monoclinic HgTa₃Ti₂F₂ (C2/m); r²SCAN+rVV10; V/N 16.5 Å³ per atom
MgInGaTe4 (I-4), gap: HSE06, wavelength: 589, thickness: 500; PBE with spin-orbit coupling, by independent particles and with the shift to HSE06's gap; ε∞ (IPA+SOC) 7.98
triclinic AgCsSiCl₆ (P1̄); r²SCAN+rVV10; V/N 28.0 Å³ per atom
OsVF8 (C2/m); r²SCAN+U; crystal density 4.48 g/cc
rhombohedral LiGeBr₃ (R3c); r²SCAN+rVV10; heat of formation -1.02 eV per atom
alpha-CdCs₂I₄ (P2₁/m); hybrid DFT (HSE06); calculated band gap Eg 3.77 eV
triclinic RhNiFe₇ (P1); DFT (r2SCAN); V/N 12.0 Å³ per atom
orthorhombic LaGeO₂N (P2₁2₁2₁); DFT-PBE; net spin moment 0.00 Bohr magnetons per atom
monoclinic AlCu₂BS₄ (Pc); DFT (r2SCAN); V/N 16.2 Å³ per atom
tetragonal Na₁₁O₄N (I4/m); hybrid DFT (HSE06); calculated smallest direct gap 1.49 eV
orthorhombic NbAgCs₂Se₄ (Fddd); DFT-PBE; heat of formation -0.97 eV per atom
orthorhombic Co₈S₇ (Amm2); DFT (r2SCAN); heat of formation -0.26 eV per atom
Ag2NiCoF6 (P21/c); DFT-PBE; crystal density 5.77 g/cc; signed distance to the hull of all other phases (positive above) 21 meV atom⁻¹; crystal binding energy relative to isolated atoms 3.58 eV per atom
tetragonal NiB (I4₁/amd); DFT-PBE; V/N 8.1 Å³ per atom [lab value: NiB (Cmcm): volume 8.02 Å³/atom (diffraction)]
cubic PuMnF₆ (Fm3̄m); the learned potential PET-OMATPES, at its own relaxed structure and not DFT's; V (MLIP-relaxed) 18.94 Å³ per atom; MLIP formation energy of the MLIP-relaxed structure -3.520 eV per atom; MLIP hull distance at the MLIP-optimized geometry 21 meV atom⁻¹
orthorhombic TiCaSrO₄ (Ama2); DFT (r2SCAN); heat of formation -3.32 eV per atom
monoclinic HfCs₂S₃ (C2/m), NSP calculation; DFT (r2SCAN); heat of formation -1.61 eV per atom
monoclinic Lu₄Ba₃O₉ (C2/m); hybrid DFT (HSE06); net spin moment 0.00 Bohr magnetons per atom
cubic BaZrO3 (Pm-3m); diffusion Monte Carlo on cohesion (with LDA's fixed nodes); DMC atomization energy per atom 6.91 eV per atom
Pb(AsF6)F3 (C2/c); DFT (r2SCAN); decomposition energy per F₂ released 1.57 eV per molecule; mass loss as F₂ in the first decomposition step 8.4 %
orthorhombic InBeAsTe (Pmn2₁); r²SCAN+rVV10; heat of formation -0.40 eV per atom
orthorhombic SnAlNaO₄ (Cmc2₁); a learned potential, on a structure that the potential relaxed and DFT didn't; MLIP-relaxed volume (no DFT relaxation) 10.45 Å³ per atom; ΔEf with both energy and relaxation from an ML potential instead of DFT -2.397 eV per atom; machine-learned force field energy above the hull of competing phases (MLFF-optimised geometry, not optimised by DFT) 145 meV atom⁻¹
tetragonal IrFe (I4₁/amd); DFT (r2SCAN); largest local moment 3.05 μ_B; Js 0.00 T; magnitude of the spin polarization at the Fermi level 0.0 %; E(lowest non-FM order) − E(FM) -62 meV per magnetic atom
Mn2FeNbO6 (R3), element: Li; r²SCAN+U; mean binding energy of lithium atoms occupying interstitial voids 1.74 eV per atom; V_avg for Li intercalation 1.74 V; ΔV/V0 on Li insertion 6.4 %; inserted Li per f.u. 1; energy above competing phases after full Li insertion 48 meV atom⁻¹
Li2MgPt3O8 (R-3m); the RPA on the volume (on PBEsol's orbitals); volume in the random-phase approximation 11.34 Å³ per atom
cubic Ni₄La₃CaO₁₂ (Im3̄); DFT (r2SCAN); heat of formation -2.31 eV per atom
tetragonal Ga₃Hf (I4/mmm); DFT-PBE; G 62 GPa; Young's modulus 154 GPa
RbTiCl3 (P-6m2); r²SCAN+rVV10; G 13 GPa; Young's modulus 33 GPa
orthorhombic CoLi₂O₃ (Fdd2); r²SCAN+U; largest local moment 0.95 μ_B; Js 0.00 T; E(lowest non-FM order) − E(FM) -5.4 meV per magnetic atom
orthorhombic CrFeLi₂O₄ (Imma); DFT-PBE; V/N 9.0 Å³ per atom
cubic InVRh₂ (Fm3̄m); DFT-PBE; crystal density 9.94 g/cc; crystal binding energy relative to isolated atoms 5.05 eV per atom; DOS at the Fermi level 1.71 per eV per atom
Li2MgTh2N4 (R-3m); HSE06+D3; calculated band gap Eg 2.96 eV